Computed values

compound & symmetry & system & theory & remark & result & experiment \\
\hline
TiFe$_3$O$_6$ & R3 & -1% equibiaxial strain in (0001) & DFT (LDA) & - & volume 9.4 Å³ per atom & - \\
NbWMo$_2$S$_8$ & P3m1 & (0001) biaxial strain, ε$_∥$ = +2.25%, ε$_⊥$ = 0 & PBE+D3(BJ) & doubtful: the average over energy may be far from the value at the Fermi level itself, and can even change the other way & density of states within about 0.4 eV of the Fermi level 0.193 states/eV per atom & - \\
GaAlAsSb & R3m & - & DFT-PBEsol & - & formation energy -0.23 eV per atom & - \\
Pb3Si3N8 & P-6 & - & DFT-PBEsol & - & volume 13.7 Å³ per atom & - \\
wurtzite ZnO & P6$_3$mc & uniaxially strained by +1% along [1-100] & r2SCAN+D3(BJ)-ATM & - & hole mass (harmonic mean over directions) 0.567 m_e; energy relative to the unstrained cell 0.408 meV/atom; uniaxial stress, positive in tension 1.155 GPa & unstrained ZnO (wurtzite, P63mc): hole mass = 0.6 m_e (298 K) \\
tetragonal BaTiO$_3$ & P4mm & uniaxially strained by -0.5% along [001] & vdW-DF-cx & - & calculated band gap 1.79 eV & unstrained BaTiO3 (tetragonal, P4mm): band gap = 3.3 eV \\
SrMg$_4$Si$_3$ & P4/mmm & - & PET-OMAD-S (machine-learned potential) & - & lowest optical phonon at the zone centre (negative if imaginary) 103.6 cm⁻¹ & - \\
CoV2RuO6 & R3 & +2% biaxial strain in the (0001) plane & DFT-r2SCAN & doubtful: the run may have ended in a false, metastable or unconverged electronic or spin state & lattice constant c 13.46 Å; density 6.049 g/cm³; mean distance to the nearest neighbour 1.950 Å; shortest distance from Co to its first shell of neighbours 1.940 Å; longest distance from Co to its first shell of neighbours 1.988 Å; strain normal to the (0001) plane -5.009 % & - \\
TiSi2O6 & C222 & - & DFT-PBEsol & - & volume 15.6 Å³ per atom & - \\
InB$_7$N$_8$ & P-6m2 & - & PBE+D3(BJ) & - & volume 10.8 Å³ per atom & - \\
Al$_4$TiC$_4$ & P-3m1 & uniaxially strained by +1% along [1-100] & DFT-PBE & - & volume 11.3 Å³ per atom & - \\
cubic Laves phase Au$_2$Pb & - & - & DFT-PBEsol & doubtful: differences from other cells or methods may come from unequal k-meshes, smearings or other settings & shear modulus (Hill average) 22.75 GPa; Young's modulus (Hill average) 63.67 GPa; elastic constant C11 128.4 GPa; elastic constant C12 94.03 GPa; elastic constant C44 27.43 GPa & - \\
MnGeO$_4$ & Cmmm & +1% equibiaxial strain in (001) & DFT-PBE & - & volume 9.8 Å³ per atom & - \\
hexagonal diamond Si & P63/mmc & - & DFT-PBEsol & - & elastic constant C33 211.3 GPa; elastic constant C44 47.23 GPa; Poisson's ratio (Hill average) 0.235; Vickers hardness (empirical estimate) 9.123 GPa; longitudinal speed of sound in a polycrystal 8.659 km/s; transverse speed of sound in a polycrystal 5.097 km/s & Si (Fd-3m): longitudinal speed of sound = 8429 m/s, transverse speed of sound = 5.41 km/s; Si (diamond, Fd-3m): Poisson's ratio = 0.27 (single crystal, 300 K), Knoop hardness = 1150 kgf/mm² (300 K) \\
LaCoO3 & Imma & - & SevenNet-l3i5 (machine-learned potential) & - & volume 12.0 Å³ per atom & LaCoO3 (Pm-3m): volume = 11.15 Å³/atom (diffraction) \\
Zn$_2$SnGeO$_6$ & R3 & +3% strain along [0001], no Poisson relaxation & HSE06@PBE & - & calculated band gap 2.89 eV & - \\
Zr$_2$VRu$_3$Si$_3$ & Amm2 & - & DFT-PBEsol & - & net magnetic moment 0.13 μB per atom & - \\
Cd$_3$Hg$_2$ZnTe$_6$ & P3m1 & - & DFT-PBE & - & lattice constant a 4.617 Å; lattice constant c 22.80 Å; density 6.192 g/cm³; mean distance to the nearest neighbour 2.816 Å & - \\
cubic diamond (C) & - & +2.4% equibiaxial strain in (001) & DFT-PBEsol & - & density 3.419 g/cm³; mean distance to the nearest neighbour 1.559 Å; shortest distance from C to its first shell of neighbours 1.559 Å; longest distance from C to its first shell of neighbours 1.559 Å; strain normal to the (001) plane -0.623 % & unstrained C (cubic, Fd-3m): density = 3.51 g/cm³ \\
TiSn$_3$O$_8$ & C222 & - & DFT-PBEsol & - & calculated band gap 2.11 eV & - \\
Mn$_3$Zn$_2$Ga & P4/mmm & - & revPBE & - & density of states within about 0.2 eV of the Fermi level 0.664 states/eV per atom; spin polarisation near the Fermi level -46.04 %; largest spin moment on one atom 3.060 μB & - \\
Li$_2$AuGa & F-43m & at 15 GPa & DFT-PBEsol & - & density of states within about 0.2 eV of the Fermi level 0.262 states/eV per atom; mean Fermi velocity 11.21 10⁵ m/s & - \\
Ti$_4$Cr$_2$AlSn & R-3m & lattice fixed to that of Ti$_4$Mo$_2$AlSn & optB86b-vdW & - & calculated band gap 0.00 eV & - \\
L11 CuPt & R-3m & - & DFT-PBE & - & calculated band gap 0.00 eV & - \\